rock-salt NaF (Fm-3m) / r²SCAN0 / calculated minimum direct energy gap 10.04 eV / ρ 2.93 g cm⁻³ / E_compound − E_competing phases -662 meV per atom; vs experimental value: band gap = 11.5 eV, density = 2.79 g/cm³ (villiaumite, cubic)
triberyllium diphosphide (Be₃P₂) (No. 206) / HSE06 / calculated minimum direct energy gap 1.49 eV
TlCuFe2Se2S2 (P2) / HSE06 / calculated minimum direct energy gap 1.89 eV / calculated electronic band gap E_g with SOC included 1.61 eV
CoZn₃O₄ (No. 156) / r²SCANh / calculated minimum direct energy gap 1.40 eV / ρ 5.64 g cm⁻³ / E_compound − E_competing phases 4 meV per atom
BiSbSe₄ (No. 2) / r²SCAN+rVV10 / calculated minimum direct energy gap 0.94 eV
In₃Te₄Br (No. 5) / HSE06 / calculated minimum direct energy gap 1.60 eV
CsAuGeS4 (P42/mnm) / HSE06 / calculated minimum direct energy gap 2.58 eV / calculated electronic band gap E_g with SOC included 2.58 eV
trititanium pentaoxide (Ti₃O₅) (No. 36) / r²SCAN+U / calculated minimum direct energy gap 0.83 eV; vs experimental value: Ti3O5 (C2/m): band gap = 0.14 eV
NbSi4N7 (F-43m) / HSE06 / calculated minimum direct energy gap 2.35 eV
NbScF₇ (No. 139) / HSE06+D3 / calculated minimum direct energy gap 4.11 eV / ρ 3.88 g cm⁻³
W₉MgO₂₄ (No. 146) / r²SCAN+U / calculated minimum direct energy gap 1.33 eV
B2 magnesium monoxide / r2SCAN / calculated minimum direct energy gap 4.54 eV; vs experimental value: MgO (rock-salt, Fm-3m): band gap = 7.8 eV (approximate)
CsNa7S20 (P21/c) / HSE06 / calculated minimum direct energy gap 2.85 eV / ρ 2.15 g cm⁻³ / E_compound − E_competing phases 7 meV per atom
gallium(II) oxide (GaO) (No. 84) / HSE06 / calculated minimum direct energy gap 3.85 eV
GaMnO₃ (No. 62) / HSE06 / calculated minimum direct energy gap 2.82 eV
Ba2GaF7 (C2/c), no spin / r²SCAN+U / calculated minimum direct energy gap 6.89 eV
Mo₂BaTe₄ (No. 2) / r2SCAN / calculated minimum direct energy gap 0.60 eV
NbBaRbO₄ (No. 129) / HSE06 / calculated minimum direct energy gap 3.09 eV
VCu₃O₆ (No. 2) / r2SCAN / calculated minimum direct energy gap 0.41 eV
TiZrO₃ (No. 2) / r²SCAN+U / calculated minimum direct energy gap 1.13 eV
Mn₂Te₂Se (No. 15) / r²SCAN+rVV10 / calculated minimum direct energy gap 0.56 eV
Ti₂Mn₃ZnO₈ (No. 44) / r²SCAN+U / calculated minimum direct energy gap 0.96 eV
GaBa₂Se₃ (No. 12) / r2SCAN / calculated minimum direct energy gap 2.12 eV
SnCrAuTe₅ (No. 8) / r²SCAN+rVV10 / calculated minimum direct energy gap 0.57 eV